Calculated properties

SrMgBi in I4/mmm, tetragonal; rSCAN; calculated band gap: 0.00 eV
La2NiPtGe4 in Amm2, orthorhombic, periodic 1/1 multilayer; HSE06 hybrid DFT; calculated band gap: 0.00 eV
Hf3Zr3FeSe2 in P31m, trigonal, periodic 2/2 multilayer; HSE12; calculated band gap: 0.00 eV
TaCoNiAl in F-43m, cubic, periodic 1/1 multilayer; PBEsol+SOC; calculated band gap: 0.00 eV
Au3CuIn in P3m1, trigonal; optB86b-vdW; calculated band gap: 0.00 eV
AgGa2S3Br in Cm, monoclinic; r2SCANh; calculated band gap: 2.44 eV
Fe4Pt6CoNi in P4/mmm, 2 + 2 superlattice; PBEsol+DMFT; calculated band gap: 0.00 eV
AuRhS2 in P2/c, monoclinic; PBEsol+SOC (remark: doubtful: the gap is so narrow that the bands may be crossed or inverted); calculated band gap: 0.05 eV
tetragonal lanthanum fluoride selenide; TPSSh; calculated band gap: 1.74 eV; vs expt.: band gap = 2.2 eV
LiPd2 in Fd-3m, cubic; DFT-LDA; calculated band gap: 0.00 eV
Ca2MoSeO8 in I-4, tetragonal, periodic 1/1 multilayer; DFT-LDA; calculated band gap: 3.71 eV
NiPtO4 in P-3m1, trigonal, periodic 2/2 multilayer; HSE06 hybrid DFT; calculated band gap: 1.36 eV
CaLaCuSe3 in P21/m; HSE06 hybrid DFT; calculated band gap: 1.42 eV
lutetium oxybromide (LuOBr), two-dimensional structure, bilayer, 0° twist, Br atop Lu; HSE06+D3; calculated band gap: 5.16 eV
NaScS2 in P3m1; revM11; calculated band gap: 7.72 eV
Cr6SnGe in P-6m2, hexagonal, periodic 1/1 multilayer; AM05; calculated band gap: 0.00 eV